DFT results

At the hybrid DFT (HSE06) level, RbNaMgCl₄ [I4mm, tetragonal] shows a calculated E_g of 5.86 eV.
At the DFT (r2SCAN) level, Y₃CuIn₂Al₃ [P-62m, hexagonal] shows a calculated E_g of 0.00 eV.
At the DFT (LDA) level, C2F4 [P21/c] shows a calculated E_g of 4.74 eV.
According to HSEsol+SOC, LaYMo₂N₆ [Amm2, orthorhombic] has a calculated E_g of 1.62 eV.
According to hybrid DFT (HSE06), BeCdGe₂P₄ [I-4, tetragonal] (cell parameters taken from BeCdSi₂P₄) has a calculated E_g of 1.71 eV.
At the B3LYP level, CN₆O [Pnma, orthorhombic] shows a calculated E_g of 5.31 eV.
At the HSE06+D3 level, β-GaSe [P63/mmc] (+1.5% uniaxial strain along [1-100]) shows a calculated E_g of 1.78 eV. Experimentally, unstrained GaSe (P63/mmc) has a band gap of 2.0 eV.
According to rSCAN, Cs₂AuAs [Cmcm, orthorhombic] (under 2 GPa pressure) has a calculated E_g of 0.93 eV.
At the DFT-PBEsol level, ScGaAl₂N₄ [Cm, monoclinic] shows a calculated E_g of 3.01 eV.
At the GW (G₀W₀@r²SCAN) level, Ti₂Pt₂GeSi [R3m, rhombohedral] (-2.25% strain along the [0001] axis, no transverse cell relaxation) shows a calculated E_g of 1.27 eV.
At the DFT (r2SCAN) level, ordered Ba₀.₂₅Ca₀.₇₅Ge₂ [R32, rhombohedral] shows a calculated E_g of 0.00 eV.
At the GLLB-SC level, ordered Sc₀.₇₅Al₀.₂₅N [I4/mmm, tetragonal] ((001) biaxial strain, ε = +0.5%) shows a calculated E_g of 1.81 eV.
At the DD-RSH-CAM level, K₂ZnTe₂ [Ibam, orthorhombic] shows a calculated E_g of 3.66 eV. Experiment gives it a band gap of 3.0 eV (powder, optical).
According to hybrid DFT (HSE06), Ba₂HfOS₃ [Immm, orthorhombic] has a calculated E_g of 2.62 eV.
According to hybrid DFT (HSE06), CuPN2 [I-42d] (-2.4% biaxial strain in the (110) plane) has a calculated E_g of 3.21 eV.
At the hybrid DFT (HSE06) level, C15 YIr2 [Fd-3m] shows a calculated E_g of 0.00 eV. In the lab, YIr2 (Fd-3m) shows a band gap of 0 eV (a metal, no gap).